Simulation summary

PBE gives CoNiGeSi in Pmn21 a D(E) averaged from about 0.2 eV below to about 0.2 eV above EF of 0.363 states/eV per atom.
r²SCAN gives N_O (site 1 of 3) in B-tantalum pentoxide (dopant: N, 5%) (remark: doubtful) a largest single-site spin moment (m_max) of 0.543 Bohr magnetons.
r²SCAN predicts that Fe_Mo in molybdenum (dopant: Fe, 12.5%) has a D(E) averaged from about 0.4 eV below to about 0.4 eV above EF of 0.659 states/eV per atom, a spin polarization near the Fermi level of 8.45 %, a total spin magnetic moment of the cell of 2.355 Bohr magnetons and a largest single-site spin moment (m_max) of 2.739 Bohr magnetons.
PBE predicts that Te_S (site 1 of 3) in a sheet of TaSn2S3Se3 (substitution level 1/9) has an a of 3.694 Å, a length of lattice vector b of 20.24 Å, a geometric thickness (center to center of the outermost atoms) of 3.349 Å, a ⟨d⟩ from the doped site to its 3 NNs of 2.936 Å and a per-atom area change ΔA/A0 of 1.962 %.
PBEsol predicts that neutral Ir_Ti in TiIrO4 in Cmmm (24-atom supercell, referenced to the pure elements) has an energy of formation of 6.44 eV.
r2SCAN+rVV10 gives a neutral Ni vacancy (site 5 of 5) in Mn3Co2Ni7 in P2/m (24-atom cell) a D(E) averaged from about 0.4 eV below to about 0.4 eV above EF of 0.709 states/eV per atom, a spin polarization near the Fermi level of -46.38 %, a total spin magnetic moment of the cell of 38.15 Bohr magnetons and a largest single-site spin moment (m_max) of 3.614 Bohr magnetons.
r²SCAN predicts that the (001) surface of CrSi in P213 (4.5 Å film) (remark: doubtful: it includes the strain energy of another functional's geometry) has a surface formation energy of 1.86 J/m2.
HSE06@PBE gives ordered Mg0.5Zn0.5O in P3m1 a theoretical band gap of 3.46 eV. As measured, Mg0.5Zn0.5O (alloy, P63mc) has a band gap of 4.5 eV (film).
HSE03 gives neutral Li_i in ordered Hf0.5Zr0.5O2 in Pmma (supercell size: 24 atoms) a theoretical width of the largest electronic gap close to EF of 5.433 eV and a theoretical electronic gap between occupied and empty levels of 0.000 eV.
PBEsol predicts that a sheet of In6Te3Se2S has a formation energy of -0.36 eV/atom.
PET-OMat-S (machine-learned potential) gives Pd2LiBi in P4/mmm a G_VRH of 16.48 GPa, an E_VRH of 46.43 GPa, an elastic stiffness coefficient c11 of 88.81 GPa, an elastic stiffness coefficient c12 of 81.83 GPa, an elastic stiffness coefficient c13 of 75.74 GPa and an elastic stiffness coefficient c33 of 127.8 GPa.
LDA predicts that Al_Ga in In3GaBr3 in Pm-3m (substitution level 1/4) has a D(E) averaged from about 0.4 eV below to about 0.4 eV above EF of 0.287 states/eV per atom.